Simulation summary

- Nb3FeCo3B7 in Cmcm: GGA-PBE V/N 9 Å³ per atom
- PbBeS2 in P-6m2: rVV10 V/N 25 Å³ per atom
- InGaPAs in R3m: PBE+D3(BJ) V/N 24 Å³ per atom
- CsCl-type SrCd: GGA-PBEsol V/N 31 Å³ per atom; vs observed: volume 32.07 Å³/atom (diffraction)
- NbMoSe4 in P-6m2: optB88-vdW V/N 22 Å³ per atom
- H4NF in P63mc: GGA-PBE V/N 10 Å³ per atom; vs observed: volume 10.17 Å³/atom (diffraction)
- corundum-type In2O3 in R-3c, +1% biaxial strain in the (11-20) plane: PBE+D3(BJ) V/N 13 Å³ per atom; vs observed: unstrained In2O3 (R-3c): volume 12.61 Å³/atom (diffraction)
- WAg in Cmmm: EAM (force field) V/N 17 Å³ per atom
- GeSi7C8 in R3m, -0.8% biaxial strain in the (0001) plane: PET-OMat-S (machine-learned potential) V/N 11 Å³ per atom
- MgZn2O3 in Imm2, external pressure of 10 GPa: vdW-DF-cx V/N 11 Å³ per atom
- WMoO6 in P21, -2% biaxial strain in the (001) plane: r²SCAN V/N 14 Å³ per atom
- ScGaO3 in R3c: r²SCAN V/N 11 Å³ per atom
- GaTaC2 in R3m: GGA-PBE V/N 14 Å³ per atom
- CuPt-ordered Ga2PAs in R3m, -2% uniaxial strain along [11-20]: PET-OMAD-S (machine-learned potential) V/N 21 Å³ per atom
- Al3B5N8 in Amm2, external pressure of 4 GPa: PBEsol+D3(BJ) V/N 9 Å³ per atom
- FeCoNi2 in Pmm2, under uniaxial strain of +0.5% in the [001] direction: optB86b-vdW V/N 11 Å³ per atom